r²SCAN gives the point defect Be$_{In}$ in corundum-type In$_2$O$_3$ (R-3c, #167) (1 in every 12 substituted) a calculated largest E$_g$ near the Fermi energy of 1.595 eV and a calculated highest occupied to lowest unoccupied eigenvalue gap of 0.000 eV. In experiments on undoped In2O3 (corundum type, R-3c), the band gap is 3.0 eV (approximate).
B1WC predicts that Si substituting for B in LiCa4B3N6 (Im-3m) (1 in 6) has a calculated largest E$_g$ near the Fermi energy of 1.417 eV, a calculated highest occupied to lowest unoccupied eigenvalue gap of 1.417 eV, a total magnetic moment per cell of 1 μ_B and a maximum site-projected spin moment of 0.149 μ_B.
GW (G0W0@r2SCAN) predicts that the point defect In$_{Te}$ in KTeOF$_3$ (P2$_1$, #4) (x_In = 25%) (remark: doubtful) has a calculated largest E$_g$ near the Fermi energy of 5.272 eV.
r²SCAN gives a Mn_{Cu} center (site 1 of 2) in kesterite Cu2ZnGeS4 (1 of 8 replaced) (remark: doubtful: the moment doesn't fit the electron count, so bands are partly filled on this k-mesh) a calculated largest E$_g$ near the Fermi energy of 0.775 eV and a calculated highest occupied to lowest unoccupied eigenvalue gap of 0.000 eV. Experimentally, undoped Cu2ZnGeS4 (I-4) has a band gap of 2.25 eV (single crystal, spectroscopic ellipsometry at room temperature).
SOGGA gives the point defect v$_{S}^{0}$ in KVS$_2$O$_8$ (R-3, #148) (periodic cell with 36 atoms) (remark: doubtful: the moment doesn't fit the electron count, so bands are partly filled on this k-mesh) a calculated largest E$_g$ near the Fermi energy of 0.890 eV and a calculated highest occupied to lowest unoccupied eigenvalue gap of 0.000 eV.
HSEsol predicts that the point defect Mo$_{Sb}$ in tetradymite-type Sb$_2$SeTe$_2$ (1 in every 14 substituted) has a calculated largest E$_g$ near the Fermi energy of 0.408 eV, a calculated highest occupied to lowest unoccupied eigenvalue gap of 0.408 eV, a total magnetic moment per cell of 3 μ_B and a maximum site-projected spin moment of 2.281 μ_B. In the lab, undoped Sb2SeTe2 (R-3m) shows a band gap of 0.34 eV (296 K, optical transmission).
MS1 predicts that the point defect Zr$_{Ga}$ (4-fold site) in β-Ga$_2$O$_3$ (1 in every 12 substituted) has a calculated largest E$_g$ near the Fermi energy of 2.683 eV and a calculated highest occupied to lowest unoccupied eigenvalue gap of 0.000 eV. In the lab, undoped Ga2O3 (C2/m) shows a band gap of 4.8 eV.
HSE predicts that Mg$_2$Cd$_2$S$_3$Te (R3m, #160) has a calculated largest E$_g$ near the Fermi energy of 1.401 eV and a calculated highest occupied to lowest unoccupied eigenvalue gap of 1.401 eV.
GW (G0W0@r2SCAN) gives the point defect V$_{S}^{0}$ in ordered InSe$_{0.75}$S$_{0.25}$ (Pm, #6) (periodic cell with 32 atoms) a calculated largest E$_g$ near the Fermi energy of 1.249 eV and a calculated highest occupied to lowest unoccupied eigenvalue gap of 1.249 eV.
HSE predicts that the point defect Te$_{Se}$ (3-fold site) in Chevrel-phase Mo$_3$Se$_4$ (x_Te = 12.5%) has a calculated largest E$_g$ near the Fermi energy of 1.332 eV and a calculated highest occupied to lowest unoccupied eigenvalue gap of 0.067 eV. In experiments on undoped Mo3Se4 (Chevrel phase, R-3), the band gap is 0 eV (a metal, no gap).
HSE06+D3(BJ) predicts that ZrSe$_2$ (P6$_3$/mmc, #194) has a calculated largest E$_g$ near the Fermi energy of 0.210 eV and a calculated highest occupied to lowest unoccupied eigenvalue gap of 0.210 eV. In experiments on ZrSe2 (phase not stated), the band gap is 1.2 eV (single crystal, 298 K, indirect, E perpendicular to c, optical transmission).
SCAN+rVV10 gives V substituting for Mo (site 1 of 2) in LiAlMo2O8 (P-1) (1 in 8) a calculated largest E$_g$ near the Fermi energy of 2.849 eV and a calculated highest occupied to lowest unoccupied eigenvalue gap of 0.986 eV.
rVV10 gives Ga9TeSe5S3 (P31m) (middle pair) a calculated largest E$_g$ near the Fermi energy of 0.251 eV and a calculated highest occupied to lowest unoccupied eigenvalue gap of 0.251 eV.
HSE gives the point defect V$_{Pb}^{0}$ (site 4 of 4) in Pb$_6$Se$_5$Te (Pmmm, #47) (periodic cell with 24 atoms) a calculated largest E$_g$ near the Fermi energy of 0.709 eV and a calculated highest occupied to lowest unoccupied eigenvalue gap of 0.000 eV.
B1WC predicts that kyanite (Al$_2$SiO$_5$) has a calculated largest E$_g$ near the Fermi energy of 7.379 eV and a calculated highest occupied to lowest unoccupied eigenvalue gap of 7.379 eV. Experimentally, Al2SiO5 (P-1) has a band gap of 9.4 eV (kyanite, 300 K, normal-incidence specular reflectance).
HISS predicts that SO3 (P21/c) has a calculated largest E$_g$ near the Fermi energy of 8.661 eV and a calculated highest occupied to lowest unoccupied eigenvalue gap of 8.661 eV.
r²SCAN predicts that the point defect V$_{Cl}^{0}$ (1-fold site) in CsCl$_2$ (P-1, #2) (periodic cell with 30 atoms) (remark: doubtful) has a calculated largest E$_g$ near the Fermi energy of 1.561 eV.
GGA-PBEsol predicts that Pb substituting for Bi (site 1 of 2) in MgBiO3 (R3) (25% Pb) has a calculated largest E$_g$ near the Fermi energy of 0.926 eV and a calculated highest occupied to lowest unoccupied eigenvalue gap of 0.000 eV.
GW (G0W0@r2SCAN) gives the point defect Al$_{In}$ (next to 4 As) in In$_2$Ga$_5$P$_2$As$_5$ (P1, #1) (1 in every 4 substituted) a calculated largest E$_g$ near the Fermi energy of 1.624 eV and a calculated highest occupied to lowest unoccupied eigenvalue gap of 1.624 eV.
GW (G0W0@r2SCAN) gives LiSc$_2$BiO$_6$ (R3, #146) a calculated largest E$_g$ near the Fermi energy of 4.044 eV and a calculated highest occupied to lowest unoccupied eigenvalue gap of 4.044 eV.
HSE gives the point defect Pb$_{In}$ in AgCd$_2$InS$_4$ (I-42m, #121) (1 in every 5 substituted) (remark: doubtful) a calculated largest E$_g$ near the Fermi energy of 0.486 eV and a total magnetic moment per cell of 1 μ_B.
HSE predicts that the point defect Bi$_{Sn}$ in Ba$_3$HfSn$_2$O$_9$ (P-3m1, #164) (x_Bi = 25%) (remark: doubtful: the moment doesn't fit the electron count, so bands are partly filled on this k-mesh) has a calculated largest E$_g$ near the Fermi energy of 1.336 eV, a calculated highest occupied to lowest unoccupied eigenvalue gap of 0.000 eV, a total magnetic moment per cell of 0.777 μ_B and a maximum site-projected spin moment of 0.181 μ_B.
GGA-PBEsol gives the point defect Sb$_{Bi}$ in Mg$_2$YBiO$_6$ (R3, #146) (1 in every 4 substituted) a calculated largest E$_g$ near the Fermi energy of 1.948 eV and a calculated highest occupied to lowest unoccupied eigenvalue gap of 1.948 eV.
HSE predicts that arsenopyrite-type RhP2 (P21/c) has a calculated largest E$_g$ near the Fermi energy of 0.924 eV and a calculated highest occupied to lowest unoccupied eigenvalue gap of 0.924 eV. When it is measured, the optical gap is 1.0 eV (powder, 298 K, approximate, diffuse reflectance).